BaO6Sb2 [P-31m], (0001)-plane biaxial strain: +1.6%; GGA-PBEsol; a-axis lattice constant 5.433 Å; c-axis lattice parameter 5.687 Å; ρ 5.447 g/cm^3; average distance from each atom to its closest neighbor 2.102 Å; shortest bond length from O to its first coordination sphere 2.026 Å; d_max from O to its first coordination shell 2.026 Å; vs experiment: unstrained BaO6Sb2 (PbSb2O6 type, P-31m): a = 5.3, c = 5.75 Å
AgAu2InSn [P3m1], under an applied pressure of 2 GPa; GGA-PBE; a-axis lattice constant 4.589 Å; c-axis lattice parameter 6.015 Å; ρ 11.13 g/cm^3; average distance from each atom to its closest neighbor 2.785 Å; shortest bond length from Au to its first coordination sphere 2.753 Å; d_max from Au to its first coordination shell 3.416 Å
CoNi4Si10 [Immm], (001)-plane biaxial strain: -2.4%; GGA-PBEsol; a-axis lattice constant 3.709 Å; lattice constant b 5.212 Å; c-axis lattice parameter 19.39 Å; ρ 5.092 g/cm^3; average distance from each atom to its closest neighbor 2.281 Å; shortest bond length from Si to its first coordination sphere 2.275 Å
ordered Hf1.5Zr0.5Co [Fd-3m]; GGA-PBE; a-axis lattice constant 12.06 Å
γ-O2Te, (100)-plane biaxial strain: -1%; GGA-PBE; a-axis lattice constant 4.485 Å; lattice constant b 5.060 Å; c-axis lattice parameter 8.732 Å; ρ 5.349 g/cm^3; average distance from each atom to its closest neighbor 1.900 Å; shortest bond length from O to its first coordination sphere 1.882 Å; vs experiment: O2Te (P212121): a = 4.343 Å (single crystal, 296 K, single-crystal X-ray diffraction, on the paper's own axes); unstrained O2Te (P41212): density 5.75 g/cm³
PbSrSn2O6 [P-6m2], at 3 GPa; r²SCAN; a-axis lattice constant 5.606 Å; c-axis lattice parameter 5.397 Å; ρ 7.103 g/cm^3; average distance from each atom to its closest neighbor 2.219 Å; shortest bond length from Sn to its first coordination sphere 2.071 Å; d_max from Sn to its first coordination shell 2.076 Å
Fe4PdRu [Cmme], (001)-plane biaxial strain: +1.2%; GGA-PBE; a-axis lattice constant 2.946 Å; lattice constant b 4.345 Å; c-axis lattice parameter 24.70 Å; ρ 9.050 g/cm^3; average distance from each atom to its closest neighbor 2.476 Å; shortest bond length from Pd to its first coordination sphere 2.619 Å
Ba2La2MnO6 [I4/mmm]; GGA-PBEsol; a-axis lattice constant 3.779 Å; c-axis lattice parameter 25.30 Å; ρ 6.464 g/cm^3; average distance from each atom to its closest neighbor 2.262 Å
CCaFKO3 [P-6m2], (0001)-plane biaxial strain: +1%; r²SCAN; a-axis lattice constant 5.137 Å; c-axis lattice parameter 4.448 Å; ρ 2.584 g/cm^3; average distance from each atom to its closest neighbor 1.771 Å; shortest bond length from K to its first coordination sphere 2.784 Å; d_max from K to its first coordination shell 2.966 Å; vs experiment: unstrained CCaFKO3 (P-6m2): a = 5.097, c = 4.455 Å
O3PbRu [Pm-3m], under an applied pressure of 7.5 GPa; GGA-PBE; a-axis lattice constant 3.928 Å; ρ 9.759 g/cm^3; average distance from each atom to its closest neighbor 2.127 Å; shortest bond length from Ru to its first coordination sphere 1.964 Å; d_max from Ru to its first coordination shell 1.964 Å; relative volume change -4.133 %
Zn2SnGeO6 [R3], -1.5% uniaxial strain along [0001]; GGA-PBEsol; a-axis lattice constant 5.180 Å; c-axis lattice parameter 13.38 Å; ρ 6.699 g/cm^3; average distance from each atom to its closest neighbor 1.940 Å; shortest bond length from Ge to its first coordination sphere 1.890 Å; d_max from Ge to its first coordination shell 1.944 Å
SiSnO4 [Cmmm]; GGA-PBEsol; a-axis lattice constant 6.275 Å; lattice constant b 6.437 Å; c-axis lattice parameter 2.956 Å; ρ 5.862 g/cm^3; average distance from each atom to its closest neighbor 1.839 Å
CsRbBi2F8 [P2/m], +0.5% biaxial strain in the (010) plane; GGA-PBEsol; a-axis lattice constant 7.280 Å; lattice constant b 4.156 Å; c-axis lattice parameter 7.915 Å; ρ 5.745 g/cm^3; average distance from each atom to its closest neighbor 2.406 Å; shortest bond length from F to its first coordination sphere 2.234 Å
GeN4Si2 [P21/m], (010)-plane biaxial strain: -0.5%; GGA-PBEsol; a-axis lattice constant 7.709 Å; lattice constant b 2.971 Å; c-axis lattice parameter 7.734 Å; ρ 3.987 g/cm^3; average distance from each atom to its closest neighbor 1.744 Å; shortest bond length from Si to its first coordination sphere 1.726 Å
ordered SnSi1.5Ge1.5C [Imm2]; GGA-PBE; a-axis lattice constant 3.236 Å; lattice constant b 4.018 Å; c-axis lattice parameter 28.99 Å; ρ 4.966 g/cm^3; average distance from each atom to its closest neighbor 2.199 Å
ordered Hf0.5Ti0.5Si2 [P2/c]; GGA-PBEsol; a-axis lattice constant 4.843 Å; lattice constant b 8.688 Å; c-axis lattice parameter 4.840 Å; ρ 6.329 g/cm^3; average distance from each atom to its closest neighbor 2.555 Å; lattice angle β of the conventional cell 119.2 °